formula, symmetry, system, experiment, theory, result
1T-HfS2, "P-3m1, #164", +1% axial strain in the [0001] direction, unstrained HfS2 (P-3m1): band gap = 1.9 eV, r2SCAN+D3(BJ), calculated energy band gap 1.40 eV
Co1 Ga1 Lu1 O4, "Cm, #8", at a pressure of 6 GPa, -, r²SCAN, longest Co bond length in the first coordination shell 2.294 Å; relative volume variation -3.167 %
Pb1 Rh4 Sc2 Zn1, "R-3m, #166", -, -, LDA, density of states N(E) averaged over approximately EF ± 0.2 eV 0.264 states/eV per atom
Ag1 Cs1 Rb1 Sb1, "P21/m, #11", -, -, PBEsol, direction-averaged hole mass mh (harmonic mean) 1.595 m0
Ta2Re4Mo, C2/m, -, -, PBEsol, elastic Debye temperature θD 376.8 K
Al4 Co5 Ta1, "P4/mmm, #123", -, -, PET-OMat-S (machine-learned potential), mean atomic volume 12.1 Å³ per atom
Cd1 Mn1 P1 Sr1, "P4/nmm, #129", -, -, r²SCAN, density of states N(E) averaged over approximately EF ± 0.2 eV 0.587 states/eV per atom; spin polarization P close to the Fermi level -11.65 %; maximum spin magnetic moment on a single atom 3.877 μ_B
B2 IrAl, -, at a pressure of 16 GPa, -, PBEsol, calculated energy band gap 0.00 eV
Ti3C2Si, P63/mmc, -, volume = 12.06 Å³/atom (diffraction), HSEsol, mean atomic volume 11.6 Å³ per atom
zinc-blende BeS, "F-43m, #216", ε_biax = -1.5% in the (111) plane, -, mBJ, direction-averaged hole mass mh (harmonic mean) 0.542 m0
Br3 Cl2 Ge1 I1 Na2, "Cm, #8", -, -, PET-OMat-S (machine-learned potential), mean atomic volume 33.0 Å³ per atom
Ag5 Au2, "C2/m, #12", ε_biax = +1% in the (100) plane, -, r²SCAN, density of states N(E) averaged over approximately EF ± 0.2 eV 0.261 states/eV per atom; strain energy per atom 1.138 meV/atom; average in-plane stress (σxx + σyy)/2 (tensile > 0) 1.105 GPa